compound & method & volume [Å³/atom] & measured \\
\hline
δ-VN & PBE0 & 9.2 & volume = 8.79 Å³/atom (diffraction) \\